Calculated properties

Sn$_{3}$Ni$_{3}$Mg [No. 148] by r²SCAN -> cell volume per atom 17.9 Å^3/atom
Pd$_{5}$Mg$_{6}$As [No. 71] by r²SCAN -> cell volume per atom 16.2 Å^3/atom
InBaSiH [No. 156] by r²SCAN -> cell volume per atom 23.4 Å^3/atom
W$_{5}$Ta [No. 12] by r²SCAN -> cell volume per atom 16.2 Å^3/atom
HfY$_{2}$N$_{3}$ [No. 71] by r²SCAN -> cell volume per atom 13.4 Å^3/atom
MnCr$_{4}$Ta$_{5}$ [No. 123] by r²SCAN -> cell volume per atom 14.7 Å^3/atom
Ca$_{3}$BN$_{3}$ [No. 176] by r²SCAN -> cell volume per atom 14.1 Å^3/atom [expt.: Ca3BN3 (P4/mmm): volume 14.78 Å³/atom (diffraction)]
Bi$_{2}$Sn$_{2}$Hg [No. 127] by r²SCAN+rVV10 -> cell volume per atom 29.9 Å^3/atom
Y4Bi3Se [Cmmm] by r²SCAN+rVV10 -> cell volume per atom 29.3 Å^3/atom
YCuMo2O8 [P1] by r²SCAN -> cell volume per atom 12.7 Å^3/atom [expt.: YCuMo2O8 (Pbca): volume 14.91 Å³/atom (diffraction)]
CuScSe2 [P2/m] by r²SCAN -> cell volume per atom 20.8 Å^3/atom
Ti$_{6}$O$_{2}$N [No. 58] by r²SCAN -> cell volume per atom 12.1 Å^3/atom
SnLa$_{4}$AsTe$_{2}$ [No. 10] by r²SCAN+rVV10 -> cell volume per atom 33.2 Å^3/atom
KTaBr6 [F-43m] by r²SCAN+rVV10 -> cell volume per atom 34.6 Å^3/atom
CdCu$_{2}$O$_{3}$ [No. 59] by r²SCAN+U -> cell volume per atom 11.7 Å^3/atom
Pr$_{2}$B$_{5}$ [No. 15] by r²SCAN -> cell volume per atom 14.0 Å^3/atom [expt.: volume 13.57 Å³/atom (diffraction)]
C$_{2}$H$_{12}$FN$_{6}$O$_{3}$P [No. 8] by r²SCAN+rVV10 -> cell volume per atom 9.4 Å^3/atom
In$_{2}$AuSr [No. 11] by r²SCAN -> cell volume per atom 27.6 Å^3/atom
Sn$_{2}$Li$_{3}$Cl$_{7}$ [No. 36] by r²SCAN -> cell volume per atom 24.2 Å^3/atom
Au$_{12}$Pd$_{5}$Ca$_{2}$ [No. 166] by r²SCAN -> cell volume per atom 18.7 Å^3/atom
Zr$_{5}$Si$_{2}$P$_{2}$ [No. 64] by r²SCAN -> cell volume per atom 18.3 Å^3/atom
AlW$_{2}$TiC$_{2}$ [No. 194] by r²SCAN -> cell volume per atom 12.1 Å^3/atom
LaBaAsO [No. 26] by r²SCAN+rVV10 -> cell volume per atom 29.5 Å^3/atom
Cu$_{2}$SrCs$_{2}$I$_{6}$ [No. 12] by r²SCAN+rVV10 -> cell volume per atom 42.1 Å^3/atom
RbSbCl$_{4}$ [No. 14] by r²SCAN+rVV10 -> cell volume per atom 29.3 Å^3/atom
ZnCuV [No. 107] by r²SCAN -> cell volume per atom 13.1 Å^3/atom
Sr5Ca6 [Immm] by r²SCAN -> cell volume per atom 50.3 Å^3/atom
Pu$_{3}$NpCs$_{4}$Se$_{8}$ [No. 166] by r²SCAN+rVV10 -> cell volume per atom 33.7 Å^3/atom
Zn$_{4}$AgSc$_{5}$ [No. 123] by r²SCAN -> cell volume per atom 18.8 Å^3/atom
Ca2Pt3GaGe4 [P-4m2] by r²SCAN -> cell volume per atom 18.9 Å^3/atom
RuMnYC$_{2}$ [No. 119] by r²SCAN -> cell volume per atom 12.8 Å^3/atom
InScLa$_{2}$ [No. 123] by r²SCAN -> cell volume per atom 29.5 Å^3/atom